Calculated properties

When In3GaP4 (P-43m) is calculated with PBE0@PBE, the computed band gap is 1.9 eV. Measurements on In0.75Ga0.25P (P63mc) find a band gap of 1.6 eV (nanostructure, 10 K, photoluminescence assigned to band-to-band emission). We ran PBEsol on a neutral Al vacancy in AlAs (Cmc21) (under -1% of biaxial strain in the (10-10) plane, 32-atom cell) (remark: doubtful) and found that its net spin magnetization integrated over the cell is 0.405 μB and its largest local magnetic moment (spin contribution) is 0.034 μB. We ran PBE on rhombohedral scandium oxide (#167) and found that its computed largest gap near E_F is 4.180 eV and its computed ε(lowest unoccupied) − ε(highest occupied) is 4.180 eV. In the lab, Sc2O3 (cubic, Ia-3) shows a band gap of 6.0 eV. We ran PBEsol on a nanosheet of Hf₂Pt₂Se₃S₅ and found that its ΔE_f is -0.9 eV per atom. We ran PBEsol on a neutral Pd vacancy (site 3 of 3) in PtPd5Si3 (Cm) (27-atom cell, from the pure elements) and found that its defect formation enthalpy ΔH_f is 1.5 eV. When a neutral As-on-Ga antisite defect (next to 4 As) in monoclinic In₂Ga₂As₃Sb (#6) (32-atom cell) is calculated with r²SCAN, the computed ε(lowest unoccupied) − ε(highest occupied) is 0.167 eV. We ran PBE on tetragonal Sr₂HfZrO₆ (#87) and found that its harmonic mean of the directional hole effective masses is 2.241 m_e. We ran r²SCAN on orthorhombic TiTaSi₄ (#22) and found that its electronic DOS in a window of about ±0.4 eV centered on the Fermi energy is 0.271 states/eV per atom. We ran PBEsol on rock-salt titanium carbide (#225) and found that its electronic DOS in a window of about ±0.2 eV centered on the Fermi energy is 0.153 states/eV per atom and its ⟨v_F⟩ is 5.623 10⁵ m/s. When orthorhombic Si₃C (#44) is calculated with GFN1-xTB (tight binding), the V/N is 16 Å³ per atom. We ran PBEsol on the tetragonal chromium tantalate (1 1 0) surface (#109) (4.6 Å film) and found that its net spin moment is 0.5 μ_B/atom. When Pb substituting for Al in CdInAlO4 (R3m) (1 in 4) is calculated with PBE, the substitutional energy is 5.6 eV. We ran PBEsol on orthorhombic FeCoB (#69) and found that its cell parameter a is 4.142 Å, its unit-cell edge length b is 6.967 Å, its c lattice constant is 7.154 Å, its crystal density is 8.082 g/cm3, its mean nearest-neighbor separation is 2.112 Å and its minimum nearest-neighbour distance is 2.071 Å. We ran PBEsol on the monoclinic sodium hydroxide (0 1 0) surface (8.4 Å film) and found that its IP is 4.2 eV. When CuPt-ordered InAlP2 (R3m) (under -2.4% of biaxial strain in the (0001) plane ({111} on the underlying cubic axes)) is calculated with PBEsol, the cell parameter a is 3.913 Å and the c lattice constant is 19.95 Å. We ran PET-MAD-S 1.6+D3(BJ) (machine-learned potential) on InGaSe2 (R3m) (remark: without LO-TO splitting) and found that its highest-frequency Γ mode without LO–TO splitting is 268 cm^-1. We ran PBEsol on neutral interstitial Nb in orthorhombic diniobium carbide (#62) (24-atom cell, C-rich) and found that its defect formation enthalpy ΔH_f is 6.9 eV. When the delta′-niobium nitride (10-10) surface (#194) (10.2 Å film) is calculated with PBE, the electron work function is 3.5 eV. Experimentally, NbN (phase not stated) has a work function of 3.92 eV. When orthorhombic Al₇GaP₂As₆ (#44) is calculated with PBE (remark: doubtful: it includes the strain energy of another functional's geometry), the ΔH_mix relative to Ga₄PAs₃ (Amm2) and Al₄PAs₃ (Amm2) is 2.945 meV per atom. When a nanosheet of trigonal WSSe (#164) (3 layers) is calculated with PBEsol (remark: doubtful), the electron affinity (EA) is 4.2 eV. When a Re-on-Mo substitution in trigonal WMoS₃Se (#156) (1 in 4) is calculated with PET-OMat-S (machine-learned potential) (remark: doubtful: it includes the strain energy of another functional's geometry), the substitutional energy is 1.4 eV. When monoclinic Zr₂Sn₂SSe₇ (#8) is calculated with r2SCAN+rVV10, the electronic DOS in a window of about ±0.4 eV centered on the Fermi energy is 0.165 states/eV per atom. When a N-on-O substitution in montroydite (mercuric oxide) (1 in 16) is calculated with r2SCAN+D4, the net spin magnetization integrated over the cell is 1 μB and the largest local magnetic moment (spin contribution) is 0.656 μB. When a nanosheet of monoclinic WMoS₂Se₂ (#6) (2 layers) is calculated with LDA, the computed band gap is 1.1 eV. Experimentally, WMoS2Se2 (alloy, P63/mmc) has an optical gap of 1.74 eV (nanostructure, UV-Vis absorbance).